Simulation summary

crystal & symmetry & system & theory & remark & result & expt. \\
\hline
AgCu9 & Pmmm & (110) surface, 8.3 Å film & HSE & - & work function 4.53 eV & - \\
Ba$_{3}$In$_{4}$La & P4/mmm, No. 123 & - & r²SCAN & - & density of states within about 0.4 eV of the Fermi energy 0.687 states/eV per atom & - \\
(010) As$_{2}$In$_{2}$ORb$_{2}$ surface & C2/m, No. 12 & 8.6 Å film & r²SCAN & - & theoretical VBM–CBM gap 1.01 eV & - \\
BaSi2 & P4332 & - & HSE & - & theoretical widest DOS gap near the Fermi level E$_{F}$ 0.400 eV; theoretical occupied-unoccupied gap 0.400 eV & BaSi2 (phase not stated): band gap 1.3 eV (approximate value) \\
RhNiAl2 & P4/mmm & - & SevenNet-0 (machine-learned potential) & - & G$_{VRH}$ 29.40 GPa; E$_{VRH}$ 83.28 GPa; C11 224.0 GPa; C12 113.3 GPa; C13 158.6 GPa; C33 180.3 GPa & - \\
AlH$_{6}$IO$_{4}$ & C2/c, No. 15 & Sn$_{Al}$ defect, 1 in 4 & GGA-PBEsol & - & ΔE$_{sub}$ 5.53 eV & - \\
(10$\bar{1}$0) IrNi$_{2}$Zn$_{3}$Zr$_{3}$ surface & P$\bar{6}$2m, No. 189 & 12.2 Å film & HSE & - & theoretical VBM–CBM gap 0.00 eV & - \\
B2 AlY & - & V$_{Al}^{×}$ defect, 32-atom cell & r²SCAN & - & mean radial shift ⟨Δr⟩ of the defect's first neighbours (negative if inward) -0.082 Å; maximum change in position of a host atom 0.082 Å & - \\
K$_{2}$O$_{5}$S$_{2}$ & P2$_{1}$/m, No. 11 & - & r2SCAN+rVV10 & - & mean atomic volume 16.9 Å3/atom & volume 17.50 Å³/atom (diffraction) \\
Ge4Sb2Te5Se & Pm & - & rVV10 & - & density of states within about 0.4 eV of the Fermi energy 0.294 states/eV per atom; Ge$_{2}$SbSe$_{3}$–Ge$_{2}$SbTe$_{3}$ mixing energy (P21/m endmembers as reference) -2.216 meV/atom & - \\
Al$_{2}$CuRh & Cmme, No. 67 & - & PET-OMat-S (machine-learned potential) & - & mean atomic volume 13.5 Å3/atom & - \\
Sn2SO3 & R-3m & - & r²SCAN & - & mean atomic volume 16.5 Å3/atom & - \\
Pd$_{3}$Se$_{2}$Tl$_{2}$ & R$\bar{3}$m, No. 166 & - & GGA-PBEsol & - & mean atomic volume 20.3 Å3/atom & - \\
RuPdGa2 & Fm-3m & (110) surface, 4.3 Å film & GGA-PBEsol & - & density of states within about 0.2 eV of the Fermi energy 0.590 states/eV per atom & - \\
(010) Nb$_{2}$Te$_{3}$ surface & P2$_{1}$/m, No. 11 & 3.6 Å film & optPBE-vdW & doubtful: it includes the strain energy of another functional's geometry & surface energy 0.66 J/m2 & - \\
AlNbRhRu & P4mm, No. 99 & - & PET-OMat-S (machine-learned potential) & - & K$_{0}$ 206 GPa & - \\
SrPdAuSi2 & I-4m2 & (100) surface, 6.5 Å film & GAM & - & work function 3.77 eV & - \\
Co2AlSi2 & P-3m1 & Ge substituting for Al, 1 in 9 & HSE12 & - & density of states within about 0.4 eV of the Fermi energy 0.202 states/eV per atom & - \\
(100) La$_{2}$MgY surface & C2/m, No. 12 & 5.2 Å film & HISS & - & theoretical VBM–CBM gap 0.00 eV & - \\
CoPdSb2 & P-3m1 & (10-10) surface, 17.1 Å film & rev-vdW-DF2 & - & work function 4.80 eV & - \\
FeAl6Ge2 & P-62m & (10-10) surface, 5.8 Å film & HSE12 & doubtful: it includes the strain energy of another functional's geometry & surface energy 0.83 J/m2 & - \\
(110) AgHfInPd surface & F$\bar{4}$3m, No. 216 & 11.6 Å film & GGA-PBEsol & - & surface energy 1.48 J/m2 & - \\
corundum-type Ti2O3 & R-3c & (11-20) surface, 5.0 Å film & r2SCAN+D3(BJ) & - & surface energy 1.73 J/m2 & - \\
(110) MoTa$_{2}$W surface & P4/mmm, No. 123 & 4.5 Å film & WC & - & work function 4.34 eV & - \\